{"compound": "trigonal ordered Hg₀.₂₅Zn₀.₇₅S", "space_group": "P3m1", "method": "PET-MAD-S 1.6+D3(BJ) (machine-learned potential)", "elastic modulus C44 [GPa]": 20.70}
{"compound": "face-centered cubic Rb", "method": "PET-OMat-S (machine-learned potential)", "volume per atom [Å^3/atom]": 91, "observed": "Rb (Im-3m): volume = 88.14 Å³/atom (77 K, diffraction)"}
{"compound": "monoclinic ordered Hf₀.₂₅Ti₀.₇₅O₂", "space_group": "Cm", "system": "(010) biaxial strain, ε = +1.2%", "method": "GFN1-xTB (tight binding)", "total energy per atom referenced to zero strain [meV/atom]": 1.908, "half-trace of the in-plane stress tensor (compression negative) [GPa]": 2.132}
{"compound": "Pb5S2Se3", "space_group": "R-3m", "system": "+0.5% uniaxial strain along [11-20]", "method": "DFT-LDA", "volume per atom [Å^3/atom]": 26}
{"compound": "B2 AlPd", "space_group": "Pm-3m", "system": "+1.6% uniaxial strain along [110], other dimensions held", "method": "DFT (PBEsol)", "remark": "without LO-TO splitting", "highest Γ-point phonon frequency [1/cm]": 240}
{"compound": "tetragonal BaMoS₄", "space_group": "I4₁/a", "system": "[001] axis strained uniaxially by -1%", "method": "PET-MAD-S 1.6+D3(BJ) (machine-learned potential)", "volume per atom [Å^3/atom]": 28}
{"compound": "trigonal LiTi₃S₆", "space_group": "P-3m1", "system": "(0001) biaxial strain, ε = +2%", "method": "GFN1-xTB (tight binding)", "remark": "doubtful: it relaxed to a cell whose proportions differ from the given one's by over 8%", "electronic DOS in a window of about ±0.2 eV centered on the Fermi energy [states/eV per atom]": 1.197, "total energy per atom referenced to zero strain [meV/atom]": 4.898, "half-trace of the in-plane stress tensor (compression negative) [GPa]": 2.204}
{"compound": "InGaO2", "system": "sheet", "method": "PBE+D3(BJ)", "remark": "doubtful", "electron affinity χ [eV]": 6.5}
{"compound": "tetragonal Fe₃PtNi₄", "space_group": "P4/mmm", "method": "EAM (force field)", "volume per atom [Å^3/atom]": 11}
{"compound": "orthorhombic Ga₆P₅As", "space_group": "C222", "method": "PET-OMAD-S (machine-learned potential)", "bulk modulus B0 [GPa]": 75}
{"compound": "monoclinic AuCuMn₂Sb₂", "space_group": "Cm", "system": "[001] axis strained uniaxially by +1%", "method": "DFT (PBE)", "net magnetization [μ_B/atom]": 0.0}
{"compound": "WPt₂Te₆", "system": "ultrathin sheet", "method": "HSEsol", "computed VBM–CBM gap [eV]": 0.0}